Task: estimate the HSE06 result for InAl2NP2 in I-4m2.
Answer: computed bandgap 1.06 eV

Q: What does LDA give for BeMgCd2Te4 in P-42m ((001) in-plane biaxial strain of +1.6%)?
A: The computed bandgap is 1.28 eV.

Q: What does HSE06 give for In3GaP3Sb in R3m (+3% strain along the [1-100] axis, no transverse cell relaxation)?
A: The computed bandgap is 0.49 eV.

Task: estimate the DD-RSH-CAM result for ZrSeS in Cm.
Answer: computed bandgap 1.31 eV
Experiment gives ZrSeS (alloy, P-3m1) a band gap of 1.32 eV (optical absorption).

Q: What does GW (G0W0 from HSE06) give for BN in Fmm2 (+1.5% shear strain between [100] and [010])?
A: The computed bandgap is 5.46 eV.
Experiment gives unstrained BN (hexagonal, P63/mmc) a band gap of 6.4 eV (approximate).

Q: What does r2SCAN give for NiPt3 in Pmmm?
A: The computed bandgap is 0.00 eV.

Q: What does HSE06 give for BaScZn2Ge2 in P-3m1?
A: The computed bandgap is 0.00 eV.

Task: estimate the QSGW result for aluminium tantalate in F-43m.
Answer: computed bandgap 8.91 eV

Task: estimate the HISS result for V3Zn6Al2Ga in C2/m.
Answer: computed bandgap 0.00 eV

Q: What does HSE06 give for TaNb3AsBi3 in Pmm2 (-2.4% [010] uniaxial strain)?
A: The computed bandgap is 0.00 eV.

Task: estimate the DD-RSH-CAM result for CrF6 in R-3 (at 4 GPa).
Answer: computed bandgap 4.97 eV

Q: What does evGW0@PBEsol give for B2AsSb in P-4m2 (+1.5% shear strain between [100] and [001])?
A: The computed bandgap is 1.30 eV.